Calculated properties

Pd2AuCu2 (space group Cmcm)
functional: hybrid DFT (HSE06)
formation energy: -0.20 eV per atom

Sc2Se3 (space group R-3c)
functional: DFT (r2SCAN)
formation energy: -1.93 eV per atom

SnP2 (space group Pa-3)
functional: DFT (PBEsol)
volume: 20.8 Å³ per atom

SrMgIrO6 (space group P312), neutral Sr_{i}, 27-atom cell, chemical potentials of the pure elements
functional: DFT (r2SCAN)
formation energy: -5.72 eV

Pb2CdSnTe4 (space group R3m), neutral Cd_{Te} (next to 3 Cd and 3 Pb), 32-atom cell, chemical potentials of the pure elements
functional: r²SCAN+rVV10
formation energy: 2.17 eV

Sr2CaO3 (space group P-3m1)
functional: r²SCAN+D4
volume: 15.9 Å³ per atom

WCu4 (space group Pm), neutral V_{Cu} (next to 8 Cu and 2 W), supercell of 30 atoms, under copper-rich conditions
functional: hybrid DFT (HSE06)
remark: doubtful: it includes the strain energy of another functional's geometry
formation energy: 0.03 eV

TiFeCoGa (space group F-43m)
functional: DFT (r2SCAN)
lattice constant a: 5.758 Å

Hf4Ti2CN5 (space group P3m1), neutral V_{Hf} (site 4 of 4), 48-site supercell
functional: DFT-LDA
density of states within about 0.4 eV of the Fermi level: 0.299 states/eV per atom

W4IrCuAl10 (space group P4/mmm), neutral Cu_{W} (site 2 of 3), 32-site supercell
functional: DFT (r2SCAN)
density of states within about 0.4 eV of the Fermi level: 0.295 states/eV per atom

CaGeO3 wollastonite (space group P-1)
functional: r²SCAN+rVV10
remark: doubtful: it includes the strain energy of another functional's geometry
formation energy: -2.57 eV per atom
expt.: formation enthalpy = -1280 kJ/mol (298 K, thermochemical tables)

AlB6N7 (space group C2), Ga substituting for B (site 3 of 3), 1 in 24
functional: PET-OMat-S (machine-learned potential)
substitution energy: 3.30 eV

Ca3C3Cl2 (space group Cmcm)
functional: evGW@r²SCAN
theoretical widest gap near the Fermi level: 3.063 eV
theoretical gap between filled and empty levels: 3.063 eV

Pt2Pd8Bi (space group C2/m), (100) surface, 20.7 Å film
functional: DFT (r2SCAN)
surface energy: 2.02 J/m²

HfNb3CN2 (space group Imm2), (100) surface, 11.0 Å thick film
functional: hybrid DFT (HSE06)
density of states within about 0.2 eV of the Fermi level: 0.366 states/eV per atom

K4In4As3P (space group P1)
functional: r²SCAN+D3(BJ)
volume: 29.9 Å³ per atom

BaNi2Si (space group Pmmn), (100) surface, 10.0 Å thick film
functional: DFT-LDA
work function: 2.91 eV

Sc4GeCBi (space group P2_1/m), neutral Ge_{i}, 28-site supercell
functional: hybrid DFT (HSE06)
density of states within about 0.4 eV of the Fermi level: 0.346 states/eV per atom

Fe2HfF8 (space group I-42m)
functional: DFT (PBEsol)
lowest optical phonon at the zone centre (negative if imaginary): 56.61 cm⁻¹

MgSn2 (space group C2/m), (110) surface, 12.3 Å thick film
functional: DFT-LDA
density of states within about 0.2 eV of the Fermi level: 0.436 states/eV per atom

Ba2IrGaN (space group P4/mmm)
functional: DFT (r2SCAN)
remark: doubtful: the cell's symmetry or starting geometry may have kept it from a lower structure
lattice constant a: 5.872 Å
lattice constant c: 3.746 Å

Pt2PdTe6 (space group P-31m), (10-10) surface, 12.1 Å thick film
functional: DFT (r2SCAN)
density of states within about 0.2 eV of the Fermi level: 0.451 states/eV per atom

Cs2SrMgBi2 (space group P-4m2), neutral V_{Cs}, 24-site supercell
functional: hybrid DFT (HSE06)
net spin moment of the cell: 1 μB
largest spin moment on one atom: 0.261 μB

H2MnAsO5 (space group C2/c), neutral V_{O} (next to 1 As and 1 Mn), 36-site supercell
functional: DFT-LDA
remark: not the ground state; doubtful
theoretical widest gap near the Fermi level: 0.499 eV